DFT results

Cr7Sn (I4/mmm); r2SCAN meta-GGA (remark: doubtful); elastic stiffness constant C13: 64.55 GPa; elastic stiffness constant C33: 118.9 GPa; elastic stiffness constant C44: 100.8 GPa; largest local magnetic moment (spin contribution): 3.457 Bohr magnetons; Poisson's ratio (Voigt–Reuss–Hill average): 0.176; longitudinal acoustic velocity (polycrystalline average): 5.373 km/s
tetragonal FeIr4Al3 intermetallic (P4/mmm); DFT (PBEsol); elastic stiffness constant C13: 192.0 GPa; elastic stiffness constant C33: 370.2 GPa; elastic stiffness constant C44: 145.3 GPa; largest local magnetic moment (spin contribution): 3.138 Bohr magnetons; Poisson's ratio (Voigt–Reuss–Hill average): 0.298; longitudinal acoustic velocity (polycrystalline average): 5.356 km/s
tetragonal Au2AgSn intermetallic (P4/mmm); r2SCAN meta-GGA; elastic stiffness constant C13: 89.59 GPa; elastic stiffness constant C33: 168.5 GPa; elastic stiffness constant C44: 25.57 GPa; Poisson's ratio (Voigt–Reuss–Hill average): 0.401
tetragonal CoPt5Cu4 intermetallic (P4/mmm); r2SCAN meta-GGA; elastic stiffness constant C13: 180.5 GPa; elastic stiffness constant C33: 245.9 GPa; elastic stiffness constant C44: 100.1 GPa; largest local magnetic moment (spin contribution): 2.233 Bohr magnetons; Poisson's ratio (Voigt–Reuss–Hill average): 0.344; longitudinal acoustic velocity (polycrystalline average): 4.442 km/s
tetragonal AsCa4ClS2 (I4/mmm); DFT (PBEsol); elastic stiffness constant C13: 19.23 GPa; elastic stiffness constant C33: 99.09 GPa; elastic stiffness constant C44: 27.06 GPa; Poisson's ratio (Voigt–Reuss–Hill average): 0.224; longitudinal acoustic velocity (polycrystalline average): 5.757 km/s; S-wave velocity of the polycrystalline material: 3.433 km/s
tetragonal Fe5Mn3 intermetallic (I4/mmm); DFT (PBEsol); elastic stiffness constant C13: 215.1 GPa; elastic stiffness constant C33: 316.7 GPa; elastic stiffness constant C44: 170.7 GPa; largest local magnetic moment (spin contribution): 2.123 Bohr magnetons; Poisson's ratio (Voigt–Reuss–Hill average): 0.314; longitudinal acoustic velocity (polycrystalline average): 6.715 km/s
hexagonal titanium selenide TiSe (P-6m2); GFN1-xTB (tight binding); elastic stiffness constant C13: 63.51 GPa; elastic stiffness constant C33: 166.7 GPa; elastic stiffness constant C44: 38.30 GPa; Poisson's ratio (Voigt–Reuss–Hill average): 0.295; longitudinal acoustic velocity (polycrystalline average): 4.301 km/s; S-wave velocity of the polycrystalline material: 2.318 km/s
trigonal potassium silver cobalt chloride K2AgCoCl6 (P-3m1); DFT (PBEsol); elastic stiffness constant C13: 3.64 GPa; elastic stiffness constant C33: 35.10 GPa; elastic stiffness constant C44: 2.08 GPa; Poisson's ratio (Voigt–Reuss–Hill average): 0.317
trigonal GeO6PbSe (P312); DFT (PBEsol); elastic stiffness constant C13: 65.66 GPa; elastic stiffness constant C33: 143.4 GPa; elastic stiffness constant C44: 45.37 GPa; Poisson's ratio (Voigt–Reuss–Hill average): 0.300; longitudinal acoustic velocity (polycrystalline average): 5.434 km/s; S-wave velocity of the polycrystalline material: 2.905 km/s
tetragonal FeCo2Ni9 intermetallic (P4/mmm), at p = 4 GPa; DFT (PBEsol); elastic stiffness constant C13: 205.2 GPa; elastic stiffness constant C33: 346.9 GPa; elastic stiffness constant C44: 166.3 GPa; largest local magnetic moment (spin contribution): 2.769 Bohr magnetons; Poisson's ratio (Voigt–Reuss–Hill average): 0.297; longitudinal acoustic velocity (polycrystalline average): 6.596 km/s
tetragonal Ta2CrOs intermetallic (P4/mmm); r2SCAN meta-GGA; elastic stiffness constant C13: 165.0 GPa; elastic stiffness constant C33: 498.1 GPa; elastic stiffness constant C44: 95.76 GPa; Poisson's ratio (Voigt–Reuss–Hill average): 0.305; longitudinal acoustic velocity (polycrystalline average): 5.159 km/s; S-wave velocity of the polycrystalline material: 2.732 km/s
rhombohedral barium bismuth oxide BaBi2O4 (R-3m); r2SCAN+D3(BJ); elastic stiffness constant C13: 29.02 GPa; elastic stiffness constant C33: 60.73 GPa; elastic stiffness constant C44: 2.31 GPa; Poisson's ratio (Voigt–Reuss–Hill average): 0.448
tetragonal Y2PdMn3Ga4 intermetallic (P-4m2); DFT (PBEsol); elastic stiffness constant C13: 88.69 GPa; elastic stiffness constant C33: 141.3 GPa; elastic stiffness constant C44: 46.42 GPa; largest local magnetic moment (spin contribution): 3.247 Bohr magnetons; Poisson's ratio (Voigt–Reuss–Hill average): 0.347; longitudinal acoustic velocity (polycrystalline average): 4.492 km/s
MnCo2In3 (P4/mmm); r2SCAN meta-GGA; elastic stiffness constant C13: 59.36 GPa; elastic stiffness constant C33: 95.54 GPa; elastic stiffness constant C44: 63.33 GPa; largest local magnetic moment (spin contribution): 3.844 Bohr magnetons; Poisson's ratio (Voigt–Reuss–Hill average): 0.263; longitudinal acoustic velocity (polycrystalline average): 3.920 km/s
Bi3O4I (P4/mmm); r2SCAN meta-GGA; elastic stiffness constant C13: 34.20 GPa; elastic stiffness constant C33: 75.98 GPa; elastic stiffness constant C44: 25.08 GPa; Poisson's ratio (Voigt–Reuss–Hill average): 0.276; longitudinal acoustic velocity (polycrystalline average): 3.614 km/s; S-wave velocity of the polycrystalline material: 2.009 km/s
Fe5Si (P4/mmm); DFT (PBEsol) (remark: doubtful: it relaxed to a cell whose proportions differ from the given one's by over 8%); elastic stiffness constant C13: 175.1 GPa; elastic stiffness constant C33: 328.8 GPa; elastic stiffness constant C44: 145.2 GPa; largest local magnetic moment (spin contribution): 2.376 Bohr magnetons; Poisson's ratio (Voigt–Reuss–Hill average): 0.290
rhombohedral sodium lanthanum thallium iodide NaLaTl2I6 (R3); DFT (PBEsol); elastic stiffness constant C13: 11.41 GPa; elastic stiffness constant C33: 14.38 GPa; elastic stiffness constant C44: 4.59 GPa; Poisson's ratio (Voigt–Reuss–Hill average): 0.390; longitudinal acoustic velocity (polycrystalline average): 1.900 km/s; S-wave velocity of the polycrystalline material: 0.807 km/s
tetragonal cesium uranium sulfide Cs2US4 (I4/mmm); GAM; elastic stiffness constant C13: 11.29 GPa; elastic stiffness constant C33: 38.00 GPa; elastic stiffness constant C44: 4.20 GPa; Poisson's ratio (Voigt–Reuss–Hill average): 0.315
Co4Cu3 (I4/mmm), on the lattice of Co4Pt3; DFT (PBEsol); elastic stiffness constant C13: 68.55 GPa; elastic stiffness constant C33: 111.3 GPa; elastic stiffness constant C44: 69.52 GPa; largest local magnetic moment (spin contribution): 1.716 Bohr magnetons; Poisson's ratio (Voigt–Reuss–Hill average): 0.252; longitudinal acoustic velocity (polycrystalline average): 4.282 km/s
tetragonal PtPdAgGa intermetallic (P4mm); DFT (PBEsol); elastic stiffness constant C13: 150.9 GPa; elastic stiffness constant C33: 211.6 GPa; elastic stiffness constant C44: 72.61 GPa; Poisson's ratio (Voigt–Reuss–Hill average): 0.355; longitudinal acoustic velocity (polycrystalline average): 4.317 km/s; S-wave velocity of the polycrystalline material: 2.045 km/s
FeAu (P4/mmm); HSE06 hybrid DFT; elastic stiffness constant C13: 107.6 GPa; elastic stiffness constant C33: 153.3 GPa; elastic stiffness constant C44: 9.52 GPa; largest local magnetic moment (spin contribution): 3.397 Bohr magnetons; Poisson's ratio (Voigt–Reuss–Hill average): 0.419; longitudinal acoustic velocity (polycrystalline average): 3.196 km/s; vs measured: FeAu (P4/mmm): ordered moment 2.5 μB (film, for Fe)
HfCr4Al3 (P4/mmm); r2SCAN meta-GGA; elastic stiffness constant C13: 85.91 GPa; elastic stiffness constant C33: 215.1 GPa; elastic stiffness constant C44: 125.3 GPa; largest local magnetic moment (spin contribution): 2.888 Bohr magnetons; μ_orb of the most magnetic element: -0.035 Bohr magnetons; Poisson's ratio (Voigt–Reuss–Hill average): 0.198
tetragonal Hf6VCrMn8 intermetallic (I4/mmm), in the unit cell of Ti6VCrMn8; DFT (PBEsol); elastic stiffness constant C13: 229.5 GPa; elastic stiffness constant C33: 532.2 GPa; elastic stiffness constant C44: 79.78 GPa; largest local magnetic moment (spin contribution): 0.094 Bohr magnetons; Poisson's ratio (Voigt–Reuss–Hill average): 0.352; longitudinal acoustic velocity (polycrystalline average): 5.881 km/s
tetragonal ordered Cd0.5Hg0.5S (P4/mmm); r2SCAN meta-GGA; elastic stiffness constant C13: 64.01 GPa; elastic stiffness constant C33: 111.1 GPa; elastic stiffness constant C44: 29.67 GPa; Poisson's ratio (Voigt–Reuss–Hill average): 0.349; longitudinal acoustic velocity (polycrystalline average): 3.920 km/s; S-wave velocity of the polycrystalline material: 1.888 km/s
hexagonal niobium molybdenum nitride NbMoN2 (P-6m2); DFT (PBEsol); elastic stiffness constant C13: 214.9 GPa; elastic stiffness constant C33: 759.9 GPa; elastic stiffness constant C44: 171.2 GPa; Poisson's ratio (Voigt–Reuss–Hill average): 0.263; longitudinal acoustic velocity (polycrystalline average): 8.439 km/s; S-wave velocity of the polycrystalline material: 4.788 km/s
trigonal GeInS3 (P-31m); r2SCAN+D3(BJ); elastic stiffness constant C13: 9.20 GPa; elastic stiffness constant C33: 30.80 GPa; elastic stiffness constant C44: 7.09 GPa; Poisson's ratio (Voigt–Reuss–Hill average): 0.263
tetragonal Sc2RuNi intermetallic (P4/mmm); DFT (PBEsol); elastic stiffness constant C13: 82.36 GPa; elastic stiffness constant C33: 234.8 GPa; elastic stiffness constant C44: 53.96 GPa; Poisson's ratio (Voigt–Reuss–Hill average): 0.295; longitudinal acoustic velocity (polycrystalline average): 5.790 km/s; S-wave velocity of the polycrystalline material: 3.121 km/s
IrTeBr (P3m1); vdW-DF; elastic stiffness constant C13: 13.48 GPa; elastic stiffness constant C33: 23.98 GPa; elastic stiffness constant C44: 7.04 GPa; Poisson's ratio (Voigt–Reuss–Hill average): 0.278
LaBiCu2O4 (P-3m1); DFT (PBEsol); elastic stiffness constant C13: 87.84 GPa; elastic stiffness constant C33: 198.9 GPa; elastic stiffness constant C44: 8.36 GPa; Poisson's ratio (Voigt–Reuss–Hill average): 0.405; longitudinal acoustic velocity (polycrystalline average): 4.637 km/s; S-wave velocity of the polycrystalline material: 1.851 km/s
hcp Co; DFT (PBEsol); elastic stiffness constant C13: 133.5 GPa; elastic stiffness constant C33: 470.5 GPa; elastic stiffness constant C44: 111.1 GPa; largest local magnetic moment (spin contribution): 1.552 Bohr magnetons; Poisson's ratio (Voigt–Reuss–Hill average): 0.291; longitudinal acoustic velocity (polycrystalline average): 6.548 km/s; vs measured: C13 102.7 GPa (hcp, single crystal, 298 K), C33 358 GPa (hcp, single crystal), C44 75 GPa (hexagonal, single crystal, 298 K, adiabatic), ordered moment 1.72 μB (for Co, 0 K, neutron diffraction), Poisson's ratio 0.32 (α (hexagonal)), longitudinal speed of sound 5.88 km/s (293 K)
tetragonal barium cadmium oxide Ba2CdO3 (I4/mmm); r2SCAN meta-GGA; elastic stiffness constant C13: 41.75 GPa; elastic stiffness constant C33: 105.8 GPa; elastic stiffness constant C44: 25.27 GPa; Poisson's ratio (Voigt–Reuss–Hill average): 0.298; longitudinal acoustic velocity (polycrystalline average): 4.076 km/s; S-wave velocity of the polycrystalline material: 2.186 km/s
hexagonal gold rhodium sulfide AuRhS2 (P63/mmc); N12; elastic stiffness constant C13: 97.33 GPa; elastic stiffness constant C33: 319.7 GPa; elastic stiffness constant C44: 19.59 GPa; Poisson's ratio (Voigt–Reuss–Hill average): 0.363; longitudinal acoustic velocity (polycrystalline average): 4.474 km/s; S-wave velocity of the polycrystalline material: 2.075 km/s